Computed values

According to HSEsol, orthorhombic Rb$_2$AgTaS$_4$ (Fddd) has a formation energy of -1.16 eV/atom. According to DFT (r2SCAN), NbAs (I41md) has a volume of 17.6 Å³/atom. In the lab, NbAs (I41md) shows a volume of 17.39 Å³/atom (diffraction).